Simulation summary

compound & space group & system & expt. & method & result \\
\hline
GaAlSi2C2N2 & Pm & (010) surface & - & DFT (r2SCAN) & surface energy 2.73 J m⁻² \\
Be₂Se₃ & #62 & non-spin-polarized & - & r2SCAN+rVV10 & atomic volume 19.4 Å^3/atom \\
Ti2CO & P4/nmm & (001) surface, slab: large & - & the study of adsorption in BEEF-vdW (on RPBE's structures) & BEEF-vdW error estimate for E_ads(H) 0.16 eV \\
Sc₃InO₆ & #206 & (111) slab & - & DFT (r2SCAN) & surface energy 1.09 J m⁻² \\
BeGa2O4 & R-3 & - & - & r2SCAN+rVV10 & G-modulus 57 GPa; Young's modulus E 152 GPa \\
Li₄CaW₃O₁₂ & #13 & - & - & DFT (r2SCAN) & bulk modulus 73 GPa \\
SrLaPt₆P₂ & #99 & (201) slab & - & RPBE & energy of oxygen adsorption with the revised Perdew–Burke–Ernzerhof (RPBE) functional 0.10 eV; *CO adsorption energy ΔE from RPBE -1.09 eV; ΔE(*O) − ΔE(*CO) (GGA-RPBE) 1.19 eV \\
Cu₂Zn₂Ge & #164 & - & - & DFT-PBEsol & net magnetic moment μ 0.00 μ_B/atom \\
Li₂MgSe₂ & #137 & (102) slab & - & r2SCAN+rVV10 & surface energy 0.49 J m⁻² \\
Ni₁₅InAlSi₇O₃₂ & #8 & - & - & r2SCAN+U & D_calc 5.38 g/cm3; decomposition energy (negative if stable) 20 meV atom⁻¹ \\
LaBiO₄ & #14 & element: O & - & DFT (r2SCAN) & surface oxygen vacancy formation energy -0.75 eV \\
Mn9Cu2Al5 & P4mm & (001) surface, slab: large & - & BEEF-vdW, on RPBE's structures & BEEF-vdW hydrogen adsorption energy E_ads -0.05 eV; BEEF-vdW nitrogen adsorption energy E_ads -1.18 eV; BEEF-vdW adsorption energy of H relative to that of N 1.14 eV \\
Al₂CrSe₄ & #12 & - & - & r2SCAN+rVV10 & energy per unit area required to peel a layer from the bulk 15.3 meV/Å² \\
RbSbO₂ & #15 & - & - & DFT (r2SCAN) & atomic volume 21.1 Å^3/atom \\
Na₃Cd₂SbO₆ & #15 & - & - & DFT (r2SCAN) & D_calc 5.64 g/cm3; decomposition energy (negative if stable) -34 meV atom⁻¹; energy of cohesion 3.75 eV per atom \\
cadmium tin arsenide (CdSnAs₂) & #65 & - & CdSnAs2 (I-42d): formation enthalpy = -60.7 kJ/mol & r2SCAN+rVV10 & formation enthalpy -0.10 eV per atom \\
Tl₃₁Bi(P₂O₇)₈ & #8 & - & - & hybrid DFT (HSE06) & theoretical energy gap 1.58 eV \\
LiTaIr₂ & #225 & - & - & DFT (r2SCAN) & bulk modulus 243 GPa \\
α-zirconium & - & (202̄1) slab & Zr (P63/mmc): work function = 4.05 eV (photoelectric measurement) & DFT (r2SCAN) & work function φ 3.70 eV \\
Ca3SbN & Cmcm & (011) surface & - & DFT (r2SCAN) & surface energy 0.63 J m⁻² \\
pyrochlore yttrium zirconate & - & - & - & hybrid DFT (HSE06) & theoretical smallest valence-to-conduction band separation at the same k-point 4.46 eV \\
Ti₂O₃S & #129 & - & - & r2SCAN+rVV10 & atomic volume 11.4 Å^3/atom \\
LiBaSnTaO6 & R3 & - & - & DFT (r2SCAN) & net magnetic moment μ 0.00 μ_B/atom \\
barium titanate (BaTiO₃) & #38 & - & volume = 12.87 Å³/atom (diffraction) & hybrid DFT (HSE06) & atomic volume 12.9 Å^3/atom \\